Task: estimate the TASK result for a substitutional Tl impurity at the Sn site (TlSn) in rubidium tin trichloride (R-3, no. 148) (Tl doping level: 12.5%).
Answer: calculated largest energy gap near the Fermi level 4.999 eV and calculated ε(lowest unoccupied) − ε(highest occupied) 0.018 eV

Task: estimate the DFT-PBEsol result for a substitutional Ge impurity at the Al site (GeAl) in SrAl2Se4 (Cccm, no. 66) (1/16 substitution).
Answer: calculated largest energy gap near the Fermi level 1.396 eV and calculated ε(lowest unoccupied) − ε(highest occupied) 0.166 eV

Q: What does DFT-HSE06 give for As substituting for P in Al5PSb4 (Cm) (1 in 5)?
A: The calculated largest energy gap near the Fermi level is 1.390 eV and the calculated ε(lowest unoccupied) − ε(highest occupied) is 1.390 eV.

Q: What does DFT-r2SCAN give for a substitutional S impurity at the O site (SO) in a sheet of Ge2O3 (1/18 substitution)?
A: The calculated largest energy gap near the Fermi level is 3.821 eV and the calculated ε(lowest unoccupied) − ε(highest occupied) is 3.821 eV.

Q: What does r²SCAN+D3(BJ)-ATM give for a substitutional Li impurity at the Mg site (Li_Mg) in MgVI4 (R-3m, no. 166) (1/4 substitution) (remark: doubtful: the moment doesn't fit the electron count, so bands are partly filled on this k-mesh)?
A: The calculated largest energy gap near the Fermi level is 1.945 eV and the calculated ε(lowest unoccupied) − ε(highest occupied) is 0.000 eV.

Task: estimate the DD-PBE0 result for a substitutional Sn impurity at the Zr site (SnZr) (8-fold site) in Zr3GeO8 (I-42m, no. 121) (1/6 substitution).
Answer: calculated largest energy gap near the Fermi level 5.000 eV and calculated ε(lowest unoccupied) − ε(highest occupied) 5.000 eV

Task: estimate the DFT-HSE06 result for Cd3Zn3S4Te2 (P3m1).
Answer: calculated largest energy gap near the Fermi level 1.299 eV and calculated ε(lowest unoccupied) − ε(highest occupied) 1.299 eV

Q: What does GW (G₀W₀@r²SCAN) give for a substitutional Ge impurity at the C site (GeC) in LiScC2O6 (R-3, no. 148) (1/8 substitution)?
A: The calculated largest energy gap near the Fermi level is 6.479 eV and the calculated ε(lowest unoccupied) − ε(highest occupied) is 6.479 eV.

Q: What does r²SCAN+D3(BJ) give for a substitutional Na impurity at the Sr site (NaSr) in strontium dialuminate (C2/c, no. 15) (1/4 substitution)?
A: The calculated largest energy gap near the Fermi level is 4.085 eV and the calculated ε(lowest unoccupied) − ε(highest occupied) is 0.892 eV.
When SrAl4O7 (C2/c) is measured, the optical gap is 5.11 eV (powder, doped with 15% Dy3+, combustion synthesis, UV absorption).

Task: estimate the r²SCANh result for a substitutional Co impurity at the P site (CoP) in chalcopyrite-type CuPN2 (1/8 substitution).
Answer: calculated largest energy gap near the Fermi level 2.099 eV and calculated ε(lowest unoccupied) − ε(highest occupied) 0.780 eV

Q: What does LDA+U give for a substitutional Na impurity at the Mg site (NaMg) in β-NaFeO2-type magnesium silicon nitride (1/8 substitution) (remark: doubtful: the moment doesn't fit the electron count, so bands are partly filled on this k-mesh)?
A: The calculated largest energy gap near the Fermi level is 3.689 eV and the calculated ε(lowest unoccupied) − ε(highest occupied) is 0.000 eV.
Experiment gives undoped MgSiN2 (wurtzite-type superstructure, orthorhombic, Pna21) a band gap of 5.6 eV (powder, X-ray absorption and emission spectroscopy).

Task: estimate the HSE06@PBE result for Cd3SSe2 (P3m1, no. 156).
Answer: calculated largest energy gap near the Fermi level 1.455 eV and calculated ε(lowest unoccupied) − ε(highest occupied) 1.455 eV

Task: estimate the DFT-HSE06 result for Sn substituting for In (site 2 of 3) in In5GaN6 (P2) (1 in 10).
Answer: calculated largest energy gap near the Fermi level 0.448 eV and calculated ε(lowest unoccupied) − ε(highest occupied) 0.000 eV

Task: estimate the mTASK result for ScBi3O6 (P2_1/c, no. 14).
Answer: calculated largest energy gap near the Fermi level 3.517 eV and calculated ε(lowest unoccupied) − ε(highest occupied) 3.517 eV

Q: What does HSE06@PBE give for LiHTe (Pmc21)?
A: The calculated largest energy gap near the Fermi level is 2.704 eV and the calculated ε(lowest unoccupied) − ε(highest occupied) is 2.704 eV.

Q: What does HISS give for Sn substituting for Sb in Gd3Cu3Sb4 (I-43d) (1 in 16) (remark: doubtful)?
A: The calculated largest energy gap near the Fermi level is 0.431 eV.

Q: What does SCAN give for MgZnMo2N4 (P-3m1, no. 164)?
A: The calculated largest energy gap near the Fermi level is 0.856 eV and the calculated ε(lowest unoccupied) − ε(highest occupied) is 0.856 eV.

Task: estimate the MS1 result for a neutral Se vacancy (next to 2 Al and 1 Ga) in GaAlSSe2 (Cc) (30-atom cell).
Answer: calculated largest energy gap near the Fermi level 2.412 eV and calculated ε(lowest unoccupied) − ε(highest occupied) 2.412 eV

Task: estimate the PBE0 result for neutral interstitial Ge (Ge_i) in BaGeOsO6 (P312, no. 149) (27-site supercell).
Answer: calculated largest energy gap near the Fermi level 1.895 eV

Task: estimate the DFT-HSE06 result for a substitutional Si impurity at the As site (SiAs) in B4PAsSb2 (R3m, no. 160) (1/4 substitution).
Answer: calculated largest energy gap near the Fermi level 0.916 eV and calculated ε(lowest unoccupied) − ε(highest occupied) 0.000 eV

Task: estimate the DFT-HSE06 result for a neutral Br vacancy (site 6 of 6) in CsLi2YBr6 (P1) (30-atom cell).
Answer: calculated largest energy gap near the Fermi level 4.031 eV, calculated ε(lowest unoccupied) − ε(highest occupied) 1.222 eV, cell spin magnetic moment 1 μB and largest single-site spin moment (m_max) 0.158 μB

Task: estimate the PBE0 result for rock-salt SnSe (Fm-3m) (remark: doubtful).
Answer: calculated largest energy gap near the Fermi level 0.372 eV and calculated ε(lowest unoccupied) − ε(highest occupied) 0.372 eV
Experiment gives SnSe (B29, Pnma) a band gap of 0.88 eV.

Q: What does HISS give for Zn substituting for Al (6-fold site) in a sheet of Al2S3 (1 in 8)?
A: The calculated largest energy gap near the Fermi level is 3.550 eV, the calculated ε(lowest unoccupied) − ε(highest occupied) is 0.000 eV, the cell spin magnetic moment is 1 μB and the largest single-site spin moment (m_max) is 0.376 μB.

Q: What does DFT-PBEsol give for Ga2Al6B8CN15 (P1, no. 1)?
A: The calculated largest energy gap near the Fermi level is 2.944 eV.